r²SCAN predicts that BaSrTi2O6 in Pm has an electron effective mass m* of 0.81 m_0. GGA-PBE gives Mo2Ga3 in P4/m a density of states within about 0.2 eV of the Fermi energy of 0.622 states/eV per atom. EAM (force field) gives PtNi5Al2 in R-3m (remark: without LO-TO splitting) a top zone-centre optical mode of 321 1/cm. PBEsol0 predicts that cubic indium(III) phosphide in F-43m has a theoretical E_gap of 1.98 eV. In experiments on InP (F-43m), the band gap is 1.29 eV (zinc-blende). GGA-PBE gives TiSiN in I-4m2 a ρλ along the c-axis of 13.09 10⁻¹⁶ Ω m². GGA-PBE gives bismuth oxyselenide in I4/mmm a lowest zone-centre optic mode frequency (negative when imaginary) of 23.85 1/cm. rev-vdW-DF2 gives TaNbAl10 in P312 ((0001) in-plane biaxial strain of +2.25%) an E_strained − E_unstrained of 6.683 meV per atom and an average in-plane normal stress (+ tensile, − compressive) of 2.908 GPa. PET-OMat-S (machine-learned potential) predicts that MnFe2Pd3Ni6 in Pmm2 (under biaxial strain of +2.4% in the (001) plane, other dimensions fixed) has an E_strained − E_unstrained of 15.72 meV per atom and an average in-plane normal stress (+ tensile, − compressive) of 7.875 GPa. GGA-PBE predicts that In2TeS in R-3m has a density of states within about 0.2 eV of the Fermi energy of 0.521 states/eV per atom and a Fermi-surface average of vF of 6.819 10⁵ m/s. GGA-PBE gives HfWO4 in Pc (+2% axial strain in the [001] direction) a density of states within about 0.4 eV of the Fermi energy of 0.363 states/eV per atom, an E_strained − E_unstrained of 3.264 meV per atom and an applied uniaxial stress (σ > 0 for tension) of 4.739 GPa. GGA-PBEsol predicts that VZr2TaSi4 in Pmmm has a V/N of 15.7 Å³/atom. EAM (force field) predicts that hcp copper has an elastic stiffness c44 of 29.23 GPa. MACE-MPA-0 (machine-learned potential) predicts that O2-LiCoO2 in P63mc has a V/N of 8.5 Å³/atom. Measurements on LiCoO2 (R-3m) find a volume of 8.06 Å³/atom (diffraction). PET-OMat-S (machine-learned potential) predicts that MnCuPd2 in Pmmm (remark: not the ground state) has a lowest zone-centre optic mode frequency (negative when imaginary) of 113.5 1/cm. PET-OMat-S (machine-learned potential) predicts that RbNaGeAs2 in Ima2 has a lowest zone-centre optic mode frequency (negative when imaginary) of 11.84 1/cm. GGA-PBEsol gives Ca2ZnF6 in Immm a V/N of 12.3 Å³/atom. GGA-PBEsol gives TiCoAgAl in P4mm ((001) in-plane biaxial strain of -1.2%) a V/N of 13.9 Å³/atom. GLLB-SC gives CO2 in Ima2 a harmonic average of the effective mass of holes over crystal directions of 3.788 m_0. r²SCAN predicts that ScAlN2 in P4/mmm (under biaxial strain of +1.6% in the (110) plane, other dimensions fixed) has an electron effective mass m* of 0.29 m_0. mBJ gives GeSiO4 in P2 (-1% axial strain in the [001] direction) (remark: doubtful) a harmonic average of the effective mass of holes over crystal directions of 5.686 m_0. SevenNet-l3i5 (machine-learned potential) predicts that Pb3Ge5 in P3m1 (remark: doubtful: it relaxed to a cell whose proportions differ from the given one's by over 8%) has an elastic stiffness c44 of 4.69 GPa. GGA-PBE predicts that Er6Co2In in Immm has a V/N of 24.4 Å³/atom. GGA-PBE predicts that ferrous sulfide in F-43m has a V/N of 15.2 Å³/atom. Experiment gives FeS (P-62c) a volume of 15.09 Å³/atom (diffraction). GGA-PBEsol predicts that Hf3NbO8 in Pm-3m has a V/N of 10.4 Å³/atom.